Computed values

We ran GFN1-xTB (tight binding) on SnGe5Si2 (I-4) and found that its atomic volume is 24.4 Å^3/atom. We ran DFT (r2SCAN) on Si5C (I-4m2) (at a pressure of 2.5 GPa) and found that its atomic volume is 16.1 Å^3/atom. When PtTe5 (Cmmm) is calculated with rVV10, the atomic volume is 31.1 Å^3/atom. We ran rev-vdW-DF2 on monteponite (CdO) and found that its atomic volume is 13.2 Å^3/atom. As measured, CdO (Fm-3m) has a volume of 12.95 Å³/atom (diffraction). We ran DFT (PBEsol) on Ga2BiAs (P-4m2) and found that its atomic volume is 27.0 Å^3/atom. When Ti2Te (I4/mmm) is calculated with DFT (PBEsol), the atomic volume is 17.7 Å^3/atom. When Ti3Nb3W2Al4 (I4/mmm) is calculated with vdW-DF-C09, the atomic volume is 16.3 Å^3/atom. When Mg2CdHg4S7 (R3m) (biaxially strained by +1.5% in the (0001) plane) is calculated with PET-MAD-S 1.6+D3(BJ) (machine-learned potential), the atomic volume is 25.0 Å^3/atom. When ε-InSe is calculated with r2SCAN+rVV10, the atomic volume is 29.4 Å^3/atom. We ran SevenNet-0 (machine-learned potential) on LaIrP (P63/mmc) and found that its atomic volume is 20.9 Å^3/atom. When Ag4SiGeS6 (Cm) is calculated with DFT-LDA, the atomic volume is 20.4 Å^3/atom. We ran rVV10 on Sn2PtS3Se3 (Cm) (biaxially strained by +2% in the (001) plane) and found that its atomic volume is 23.9 Å^3/atom.